DFT results

## TiCo2Al (space group P4/mmm)
DFT-LDA results
mean density of states in a window of roughly ±0.2 eV centred on E_F: 0.815 states/eV per atom
mean Fermi velocity ⟨v_F⟩: 2.604 10⁵ m/s
electron spin polarization in an energy window around E_F: 4.34 %
highest spin moment of any atom: 0.147 Bohr magnetons
experiment: TiCo2Al (Fm-3m): ordered moment = 0.35 μB (for Co)

## WMoN2 (space group Pmma), +3% uniaxial strain parallel to [010]
r2SCAN meta-GGA results
mean density of states in a window of roughly ±0.2 eV centred on E_F: 0.396 states/eV per atom
E_strain: 13.47 meV per atom
uniaxial tensile stress (negative in compression): 14.20 GPa

## In2AlAsSb2 (space group P3m1), (0001) in-plane biaxial strain of +0.8%
DFT (PBEsol) results
remark: doubtful
mean density of states in a window of roughly ±0.2 eV centred on E_F: 0.046 states/eV per atom

## WRu4Ir (space group Amm2), -1.2% uniaxial strain parallel to [100]
DFT (PBEsol) results
mean density of states in a window of roughly ±0.2 eV centred on E_F: 0.815 states/eV per atom
E_strain: 3.571 meV per atom
uniaxial tensile stress (negative in compression): -6.891 GPa

## MnP-type NiGe
DFT (PBEsol) results
mean density of states in a window of roughly ±0.2 eV centred on E_F: 0.298 states/eV per atom

## Co3NiCu2 (space group Cm), +1% uniaxial strain along [010]
DFT (PBE) results
mean density of states in a window of roughly ±0.2 eV centred on E_F: 1.007 states/eV per atom
electron spin polarization in an energy window around E_F: -66.70 %
highest spin moment of any atom: 1.681 Bohr magnetons
E_strain: 0.609 meV per atom
uniaxial tensile stress (negative in compression): 1.938 GPa

## Ge2SbGaTe5 (space group P3m1), (0001) in-plane biaxial strain of +3%
DFT-LDA results
remark: doubtful
mean density of states in a window of roughly ±0.2 eV centred on E_F: 0.223 states/eV per atom

## RuPtNi2 (space group R-3m)
DFT (PBEsol) results
mean density of states in a window of roughly ±0.2 eV centred on E_F: 1.332 states/eV per atom
mean Fermi velocity ⟨v_F⟩: 3.203 10⁵ m/s

## Fe3Ge (space group Pm-3m), -1.5% uniaxial strain along [110]
DFT (PBEsol) results
mean density of states in a window of roughly ±0.2 eV centred on E_F: 0.762 states/eV per atom
mean Fermi velocity ⟨v_F⟩: 2.375 10⁵ m/s
electron spin polarization in an energy window around E_F: -62.17 %
highest spin moment of any atom: 2.120 Bohr magnetons
E_strain: 1.831 meV per atom
uniaxial tensile stress (negative in compression): -3.403 GPa
experiment: unstrained Fe3Ge (Pm-3m): ordered moment = 2.2 μB (for Fe, magnetization and Mossbauer spectroscopy)

## TiC (space group P6_3mc)
DFT-LDA results
mean density of states in a window of roughly ±0.2 eV centred on E_F: 0.129 states/eV per atom

## TiNbCo4 (space group F-43m)
DFT (PBE) results
mean density of states in a window of roughly ±0.2 eV centred on E_F: 1.499 states/eV per atom

## InTlBi2 (space group P3m1)
WC results
mean density of states in a window of roughly ±0.2 eV centred on E_F: 0.121 states/eV per atom

## PdPtTe2 (space group R3m)
rev-vdW-DF2 results
mean density of states in a window of roughly ±0.2 eV centred on E_F: 0.524 states/eV per atom
mean Fermi velocity ⟨v_F⟩: 7.418 10⁵ m/s

## CrSb (space group P63/mmc), at 7.5 GPa
DFT-LDA results
mean density of states in a window of roughly ±0.2 eV centred on E_F: 0.673 states/eV per atom
mean Fermi velocity ⟨v_F⟩: 3.424 10⁵ m/s
electron spin polarization in an energy window around E_F: 22.34 %
highest spin moment of any atom: 2.113 Bohr magnetons
experiment: CrSb (B8_1 (NiAs type), P63/mmc) at ambient pressure: ordered moment = 2.7 μB (for Cr, given as 2S, below Neel point, neutron diffraction)

## K3CoF6 (space group Fm-3m), biaxially strained by +4.5% in the (001) plane, cell otherwise fixed
DFT (PBEsol) results
mean density of states in a window of roughly ±0.2 eV centred on E_F: 0.709 states/eV per atom
electron spin polarization in an energy window around E_F: -100 %
highest spin moment of any atom: 3.102 Bohr magnetons
E_strain: 14.61 meV per atom
mean in-plane normal stress in the tension-positive convention: 3.347 GPa

## rocksalt ScP
DFT (PBE) results
mean density of states in a window of roughly ±0.2 eV centred on E_F: 0.127 states/eV per atom
modulus of rigidity (Hill average): 63.45 GPa
VRH-averaged elastic modulus E: 156.4 GPa
second-order elastic constant C11: 219.0 GPa
second-order elastic constant C12: 36.88 GPa
second-order elastic constant C44: 49.65 GPa